cubic LiPF6 (Fm-3m, no. 225) by DFT (LDA) => atomic volume 11 Å^3/atom
monoclinic Li2HgSiS3Se (Cm, no. 8) by PBEsol+D3 => atomic volume 20 Å^3/atom
monoclinic LiSn2I5 (C2, no. 5), uniaxial ε_[100] = +2%, ε⊥ = 0 by DFT-r2SCAN => average ε∞ 6.665, directionally averaged long-wavelength refractive index 2.582
trigonal VInSbF6 (P3, no. 143), biaxially strained by +2% in the (0001) plane by DFT-HSE06 => highest spin moment of any atom 2.695 μ_B
trigonal ordered In0.5Al0.5P0.5As0.5 (P3m1, no. 156) by DFT-r2SCAN => a-axis lattice constant 4.080 Å, c-axis lattice parameter 13.46 Å, density 4.238 g/cm³, mean nearest-neighbor separation 2.459 Å, min. In–1NN distance 2.529 Å, largest In–ligand distance in the first coordination shell 2.644 Å
cubic IrPdSi (F-43m, no. 216) by DFT-HSE06 => N(E) within ~0.2 eV of EF 0.289 states/eV per atom, mean magnitude of the group velocity on the Fermi surface 10.34 10⁵ m/s
In4AsPSb2 (Cm), +2.4% shear strain between [010] and [100] by r²SCAN0 (remark: doubtful: the step to a band edge, which was taken from another method's bands, may not hold here) => computed band gap Eg 1.2 eV
hexagonal ScTe (P63/mmc, no. 194), P = 4.5 GPa by DFT-PBEsol => N(E) within ~0.2 eV of EF 0.500 states/eV per atom
stishovite (SiO2) by PET-OMAD-S (machine-learned potential) => shear modulus (VRH average) 202.7 GPa, Young's modulus E in the Hill approximation 490.3 GPa, elastic stiffness coefficient c11 399.6 GPa, elastic stiffness coefficient c12 192.4 GPa, elastic stiffness coefficient c13 179.9 GPa, elastic stiffness coefficient c33 687.0 GPa [measured: shear modulus = 220 GPa (stishovite (rutile structure), 298 K, isotropic average), Young's modulus = 536.16 GPa (stishovite, 298 K, isotropic aggregate average from single-crystal elastic constants), C11 = 453 GPa (stishovite (rutile structure), 298 K), C12 = 211 GPa (stishovite (rutile structure), 298 K), C13 = 203 GPa (stishovite (rutile structure), 298 K), C33 = 776 GPa (stishovite (rutile structure), 298 K)]
orthorhombic V5Os (Cmmm, no. 65) by DFT-r2SCAN => density 9.313 g/cm³, mean nearest-neighbor separation 2.565 Å, a-axis lattice constant 4.239 Å, lattice parameter b 8.941 Å, c-axis lattice parameter 4.187 Å, ⟨dNN⟩ (Os site, 8-fold coordination) 2.576 Å
tetragonal Pt5InGa (P4/mmm, no. 123) by PET-MAD-S 1.6 (machine-learned potential) => heat of formation -0.5 eV/atom
rhombohedral LaAlO3 (R-3c, no. 167), biaxially strained by -1.5% in the (0001) plane by PBEsol+D3(BJ) => computed min. direct gap 3.670 eV [measured: unstrained LaAlO3 (R-3c): band gap = 5.6 eV (single crystal, optical measurement)]
rhombohedral In4NAs3 (R3m, no. 160), biaxially strained by -1.6% in the (0001) plane by DFT-PBEsol => N(E) within ~0.2 eV of EF 0.113 states/eV per atom, ΔE vs. the undeformed cell 4.544 meV atom⁻¹, average in-plane stress (tensile positive) -1.874 GPa
rhombohedral ordered In0.8Al0.2N (R3m, no. 160), uniaxial ε_[1-100] = -4.5%, ε⊥ = 0 by DFT-r2SCAN => softest optical mode frequency at q = 0 (negative if unstable) 50.81 cm^-1
hexagonal Ti2ZnN (P63/mmc, no. 194) by r²SCAN+rVV10 => computed band gap Eg 0.0 eV
rhombohedral Cs2K2BeAs2 (R-3m, no. 166) by DFT-PBEsol => computed band gap Eg 0.8 eV
monoclinic ordered KAuI0.5Cl1.5 (Cm, no. 8) by DFT-r2SCAN => S-wave velocity of the polycrystalline material 0.827 km s⁻¹, elastic Debye temperature θD 83.66 K
Cu3Au-type MnNi3, -1% axial strain in the [001] direction by DFT (LDA) => net spin moment 1.1 Bohr magnetons per atom [measured: unstrained MnNi3 (Cu3Au type, Pm-3m): saturation moment per atom = 1.1 μB (0 K, ordered state)]
Ag5BrI4 (I4/mmm) by DFT-PBEsol => elastic Debye temperature θD 154.6 K
tetragonal CuAlCl4 (I-4, no. 82) by DFT (LDA) => heat of formation -1.4 eV/atom
tetragonal RbNa2SbO4 (I-42m, no. 121), biaxially strained by +2% in the (001) plane by DFT-r2SCAN => computed min. direct gap 3.347 eV
orthorhombic ZnAlNO (Pca21, no. 29) by AK13 => average ε∞ 3.850, directionally averaged long-wavelength refractive index 1.962
GeTe2 (Pbcn) by LAK => computed band gap Eg 0.0 eV [measured: GeTe2 (amorphous): optical gap = 0.85 eV (film, as-deposited, 100 nm thick, Tauc plot)]
Mo2C (R-3m) by DFT-HSE06 => computed band gap Eg 0.0 eV [measured: MoC0.5 (alloy, β, hexagonal, P63/mmc): band gap = 0 eV (a metal, no gap)]